DFT results

With DFT-PBEsol, we obtain for TaW6Ru in P4/mmm an elastic constant C33 of 470.3 GPa, an elastic constant C44 of 133.7 GPa, a Poisson's ratio (Hill average) of 0.315, a longitudinal speed of sound in a polycrystal of 5.104 km/s, a transverse speed of sound in a polycrystal of 2.653 km/s and an elastic Debye temperature of 353.4 K. With N12, we obtain for ordered Cd₀.₂Hg₀.₈Se in I-4 ((001) in-plane biaxial strain of -1.5%) a calculated band gap of 0.00 eV. Calculations on MgCd₃SSe₃ in P3m1 ((0001) in-plane biaxial strain of -3%) with DFT-HSE06 yield a lattice constant a of 4.143 Å, a lattice constant c of 14.26 Å, a density of 4.939 g/cm³, a mean distance to the nearest neighbour of 2.564 Å, a shortest distance from S to its first shell of neighbours of 2.536 Å and a longest distance from S to its first shell of neighbours of 2.546 Å. With MEAM (force field), we obtain for CrNi₈ in I4/mmm (remark: without LO-TO splitting) a highest zone-center phonon of 287 cm-1. Calculations on Sr₂FeZnO₆ in Fm-3m with DFT-r2SCAN yield a lattice constant a of 7.752 Å, a density of 5.595 g/cm³, a mean distance to the nearest neighbour of 2.045 Å, a shortest distance from Zn to its first shell of neighbours of 2.028 Å and a longest distance from Zn to its first shell of neighbours of 2.028 Å. With SevenNet-l3i5 (machine-learned potential), we obtain for fluorite-type NiSi₂ ((001) in-plane biaxial strain of -1.5%) (remark: without LO-TO splitting) a highest zone-center phonon of 289 cm-1. Calculations on Cu₂HfSSe₂ in C2/m with DFT-PBEsol yield a hole mass (harmonic mean over directions) of 0.413 m_e. With DFT-PBEsol, we obtain for Mn₂FeRh₂CoAl₂ in P-4m2 a volume of 12.2 Å³/atom. With CHGNet 0.3.0 (machine-learned potential), we obtain for A15 V₃Au (uniaxial ε_[001] = +1%, ε⊥ = 0) an energy relative to the unstrained cell of 1.565 meV/atom and a uniaxial stress, positive in tension of 3.733 GPa. With DFT-PBEsol, we obtain for Sc₃Fe₂RuSi₃ in Amm2 ((001) in-plane biaxial strain of -1.2%) a magnetic moment of 0.06 μB/atom. With DFT-HSE06, we obtain for Hf5ZrMnMg5 in Imm2 (on the lattice of Hf5ZrMnZn5) a calculated band gap of 0.00 eV. Calculations on Nb₂ReS₄Se₂ in P3m1 with r2SCAN+D3(BJ) (remark: doubtful: a missing or small moment may come from starting with too little spin, or none) yield a magnetic moment of 0.07 μB/atom. With DFT-HSE06, we obtain for Y3GaO in Pm-3m a calculated band gap of 0.00 eV. As measured, LaGaO3 (Pnma) has a volume of 11.74 Å³/atom (diffraction). Calculations on LaGaO3 in Pm-3m with r2SCAN+D3(BJ) yield a volume of 11.6 Å³/atom. Calculations on Pb₃SeSTe in C2/c with DFT-HSE06 yield a calculated band gap of 0.77 eV. With DFT (LDA), we obtain for MgCdZn₂S₄ in R3m ((0001) in-plane biaxial strain of -0.75%) a hole mass (harmonic mean over directions) of 0.511 m_e.